## (112̄0) NiCo₃ surface [R3̄m, no. 166], 3.7 Å slab
HSE03 results
computed band gap: 0.0 eV

## (0001) Ga₈Pt₆Si surface [R3̄, no. 148], 10.5 Å slab
DFT (PBEsol) results
density of electronic states g(E) within roughly 0.2 eV on either side of the Fermi level: 0.359 states/eV per atom

## FeIrCaGe₂ [I4̄m2, no. 119], Ba dopant on a Ca site, 1 out of 5
r2SCAN meta-GGA results
substitutional energy: 0.9 eV

## Zn₂AuPt₃ [P4/mmm, no. 123]
TASK results
density of electronic states g(E) within roughly 0.2 eV on either side of the Fermi level: 0.282 states/eV per atom

## KCdCO3F [P-6c2]
GW (G0W0@HSE06) results
computed largest Eg near the Fermi energy: 6.268 eV
computed E_LUMO − E_HOMO: 6.268 eV
measured: KCdCO3F (P-6m2): optical gap = 5.11 eV (powder, diffuse reflectance)

## Zn₄SSe₂Te [Amm2, no. 38]
vdW-DF3-opt1 results
me*: 0.09 m₀

## AlNb₁₄Ti [P4/mmm, no. 123], neutral vacant Nb site (site 1 of 5), 32 atoms/cell
DFT (PBEsol) results
density of electronic states g(E) within roughly 0.4 eV on either side of the Fermi level: 1.187 states/eV per atom

## LaKSiS₄ [P2₁, no. 4], Pb dopant on a K site, 1 out of 4
HSE06 hybrid DFT results
remark: doubtful: it includes the strain energy of another functional's geometry
substitutional energy: 3.4 eV